HSE06 gives a two-dimensional (2D) nanosheet of indium monotelluride in P6$_{3}$/mmc (2 layers) a theoretical band gap of 1.57 eV. Experimentally, InTe (P63/mmc) has a band gap of 1.8 eV (film, 2 layers, scanning tunnelling spectroscopy).
HSE06 gives GeSi2N4 in P21/m a theoretical band gap of 5.14 eV.
LDA predicts that Ti$_{3}$AlCrN$_{5}$ in Cm has a theoretical band gap of 0.00 eV.
LDA+SOC predicts that a NaCl-type lanthanum phosphide(001) slab (12.0 Å film) has a theoretical band gap of 0.00 eV.
HSEsol predicts that an Al$_{5}$P$_{3}$As$_{2}$(100) slab in Imm2 (7.9 Å film) has a theoretical band gap of 1.96 eV.
PBE gives the (111) surface of Sn in Fm-3m (10.9 Å film) a theoretical band gap of 0.00 eV. Measurements on bulk Sn (α, Fd-3m) find a band gap of 0.0 eV (300 K).
HSE06 predicts that Sn$_{2}$GeSi in R3m has a theoretical band gap of 0.53 eV.
PBEsol gives the (100) surface of Ca4AsSbO in I4mm (6.8 Å film) a theoretical band gap of 0.00 eV.